First-principles data

B2PSb in R3m, +1% biaxial strain in the (0001) plane by DFT-PBEsol => elastic constant C33 309.7 GPa, elastic constant C44 97.84 GPa, energy relative to the unstrained cell 2.853 meV/atom, mean in-plane stress, positive in tension 3.105 GPa, Poisson's ratio (Hill average) 0.158, longitudinal speed of sound in a polycrystal 7.337 km/s
γ-TiAl in P4/mmm, at p = 8 GPa by DFT-PBE => resistivity times mean free path, ρλ (in the basal plane) 7.649 10⁻¹⁶ Ω m², resistivity times mean free path, ρλ (along c) 9.844 10⁻¹⁶ Ω m²
anatase TiO2 in I41/amd, at 7.5 GPa by GW (G0W0 from PBE) => calculated smallest direct gap 4.006 eV; vs experiment: TiO2 (anatase, I41/amd) at ambient pressure: smallest direct gap = 3.5 eV
cubic Rb2Se by DFT-PBEsol => lowest optical phonon at the zone centre (negative if imaginary) 77.73 cm⁻¹
cubic cesium potassium chloride CsK3Cl4 in Pm-3m by PET-OMAD-S (machine-learned potential) => shear modulus (Hill average) 8.67 GPa, Young's modulus (Hill average) 22.35 GPa, highest zone-centre vibration of the computed cell 167.4 cm⁻¹, energy of mixing from KCl and CsCl in the Fm-3m structure 32.57 meV/atom, Poisson's ratio (Hill average) 0.289, longitudinal speed of sound in a polycrystal 3.487 km/s
LiI in Fm-3m by DFT-r2SCAN (remark: without LO-TO splitting) => top optical phonon 133 cm-1; vs experiment: LiI (Fm-3m): highest zone-centre phonon = 144 cm⁻¹ (film, far-infrared transmission)
tetragonal titanium tantalum carbide TiTaC2 in P4/mmm by PET-OMAD-S (machine-learned potential) => shear modulus (Hill average) 171.1 GPa, Young's modulus (Hill average) 423.9 GPa, elastic constant C11 489.2 GPa, elastic constant C12 217.1 GPa, elastic constant C13 100.0 GPa, elastic constant C33 623.7 GPa
hcp Y, biaxial ε_∥ = +1.5%, (0001) plane by MEAM (force field) => lowest optical phonon at the zone centre (negative if imaginary) 99.28 cm⁻¹
AgNiSn2 in P-3m1 by DFT-PBEsol => resistivity times mean free path, ρλ (mean over directions) 10.80 10⁻¹⁶ Ω m², resistivity times mean free path, ρλ (in the basal plane) 9.331 10⁻¹⁶ Ω m², resistivity times mean free path, ρλ (along c) 15.74 10⁻¹⁶ Ω m², Poisson's ratio (Hill average) 0.328, longitudinal speed of sound in a polycrystal 4.119 km/s, transverse speed of sound in a polycrystal 2.085 km/s
cubic TaW intermetallic in Pm-3m, 1/1 superlattice by DFT-PBEsol => volume 16.5 Å³/atom
WC-type MoP by DFT-r2SCAN => energy of formation -0.71 eV/atom
AlRh in P3m1 by DFT-PBE => density of states within about 0.2 eV of the Fermi level 0.728 states/eV per atom